First-principles data

Within DFT (LDA), the (010) facet of InScAl2O6 (space group P21/c, no. 14) (5.1 Å film) (remark: doubtful: it includes the strain energy of another functional's geometry) is found to have a surface energy of 1.40 J/m2.
The (100) surface of RbGeCl3 (space group P21/m) (10.9 Å film) was studied in SCAN, where its electron affinity (EA) equals 2.03 eV.
The (010) facet of AlBN2 (space group Pmc21, no. 26) (5.0 Å film) was studied in GLLB-SC, where its calculated lowest direct bandgap equals 5.108 eV.
The (10-10) facet of hcp iridium (7.1 Å film) was studied in vdW-DF-C09, where its surface energy equals 3.37 J/m2.
Within DFT-PBE, a sheet of SnZnSe2 (space group R3m, no. 160) (2 layers) (remark: doubtful) is found to have an ionization potential of 4.52 eV.
Within r2SCAN+rVV10, the V(Ge)[0] defect (next to 4 Ge) in ordered Si0.5Ge0.5 (space group P3m1, no. 156) (24-atom cell) is found to have a calculated highest occupied to lowest unoccupied eigenvalue gap of 0.000 eV.
Within PET-MAD-S 1.6 (machine-learned potential), the (001) facet of Ir2Al9 (space group P21/c, no. 14) (13.1 Å film) is found to have a surface energy of 1.83 J/m2.
Within DFT-PBE, the Sn(Ta) defect in double perovskite barium yttrium tantalate (space group Fm-3m, no. 225) (1 in 4) is found to have a unit-cell parameter a of 8.550 Å, a mean distance between the dopant and its 6 nearest neighbours of 2.087 Å and a change in cell volume per atom of 0.796 %.
The (010) facet of YIn2Cu3O6 (space group C2/m, no. 12) (10.1 Å film) was studied in DFT-PBEsol, where its electron affinity (EA) equals 3.83 eV.
The (11-20) surface of HfTiTaN3 (space group P3m1) (7.7 Å film) was studied in DFT (LDA), where its density of states within about 0.2 eV of the Fermi energy equals 0.513 states/eV per atom.
The O(i)[0] defect in ordered Cd0.5Mg0.5S (space group P3m1, no. 156) (36-atom cell, from the pure elements) was studied in SevenNet-l3i5 (machine-learned potential), where its defect formation energy equals -0.49 eV.
The (10-10) facet of wurtzite copper iodide (3.6 Å film) was studied in DFT-PBEsol, where its electron affinity (EA) equals 2.80 eV. In experiments on CuI (F-43m), the electron affinity is 3 eV.
A sheet of PbZrBr6 (space group P312, no. 149) (3 layers) was studied in rev-vdW-DF2, where its ionization potential equals 7.05 eV.
The (10-11) facet of Cu4Al (space group R-3m, no. 166) (6.8 Å film) was studied in DFT-r2SCAN, where its vacuum work function equals 4.28 eV.
Within DFT-PBEsol, the (100) facet of MoPtNi (space group Imm2, no. 44) (6.7 Å film) is found to have a vacuum work function of 4.81 eV.
The (11-20) facet of ordered Na0.5Li0.5Cl (space group R-3m, no. 166) (9.4 Å film) was studied in DFT-PBEsol, where its surface energy equals 0.33 J/m2.
Within PET-OMAD-S+D3(BJ) (machine-learned potential), bismuth(III) sulfide (Bi2S3) (space group C2/m, no. 12) is found to have a heat of formation of -0.46 eV atom⁻¹. Experimentally, Bi2S3 (bismuthinite, Pnma) has a formation enthalpy of -143.1 kJ/mol.
Within DFT-r2SCAN, the V(Ti)[0] defect in half-Heusler titanium cobalt antimonide (24-atom cell) is found to have a maximum atom-resolved spin moment of 0.854 μB.
The Ru(Co) defect (site 3 of 4) in ordered CoGe0.125Si0.875 (space group R3, no. 146) (12.5% Ru) was studied in DFT-PBE (remark: doubtful: the moment doesn't fit the electron count, so bands are partly filled on this k-mesh), where its total spin magnetic moment of the cell equals 0.832 μB and its maximum atom-resolved spin moment equals 0.190 μB.
Within rev-vdW-DF2, a sheet of GeSb2Se2Te2 (space group R3m, no. 160) (1 layer) is found to have a heat of formation of -0.13 eV atom⁻¹.
Within SevenNet-l3i5 (machine-learned potential), AgBiOTe (space group P4/nmm, no. 129) is found to have a K_0 of 67 GPa.
A neutral As-on-Sb antisite (site 1 of 3) in In6AsSb5 (space group P-4m2) (24-atom cell, from the pure elements) was studied in DFT-PBE, where its defect formation energy equals -0.13 eV.
The (001) facet of B1 indium(III) nitride (4.7 Å film) was studied in DFT-PBEsol, where its surface energy equals 0.91 J/m2.
Within DFT-r2SCAN, ordered Sn0.5Ge0.5O2 (space group I-4m2, no. 119) is found to have an average volume per atom of 12.0 Å^3/atom.
A sheet of HfZrS3Se (space group Cm, no. 8) (1 layer) was studied in PET-OMat-S+D3(BJ) (machine-learned potential), where its heat of formation equals -1.50 eV atom⁻¹.
Cs5Sr2Bi3 (space group I4/mmm, no. 139) was studied in DFT-PBE, where its maximum zone-centre vibrational frequency of the computational cell equals 103.8 cm⁻¹.
The (100) facet of cristobalite-type germania (space group P41212, no. 92) (5.0 Å film) was studied in PBE0@PBE, where its calculated lowest direct bandgap equals 6.297 eV. Measurements on bulk GeO2 (rutile, P42/mnm) find a band gap of 4.68 eV (10 K, optical absorption).
Within DFT-PBE, full-Heusler Co2MnSi is found to have a magnetization M of 1.25 μB/atom. Experimentally, it has a saturation moment per atom of 1.25 μB (Heusler L2_1, low temperature magnetometry).
Within DFT-PBEsol, the (110) surface of CoNi2Si6 (space group Immm) (12.3 Å film) is found to have a density of states within about 0.2 eV of the Fermi energy of 0.198 states/eV per atom.
Within DFT-PBEsol, BST50 (BaSrTi2O6) (space group R3m, no. 160) (remark: doubtful: the cell and its end members may not have kept one structure) is found to have an E_mix (ref. BaTiO3 and SrTiO3, both R3m) of 6.455 meV atom⁻¹.
indium monotelluride (InTe) (space group R3m, no. 160) was studied in DFT-r2SCAN, where its directional harmonic mean hole mass ⟨1/m_h*⟩⁻¹ equals 0.154 m_0. In the lab, InTe (tetragonal, I4/mcm) shows a hole mass of 0.26 m_e.
Within DFT-PBE, a neutral V vacancy in VPt3 (space group Pm-3m) (32-atom cell, Pt-rich) is found to have a defect formation energy of -0.33 eV.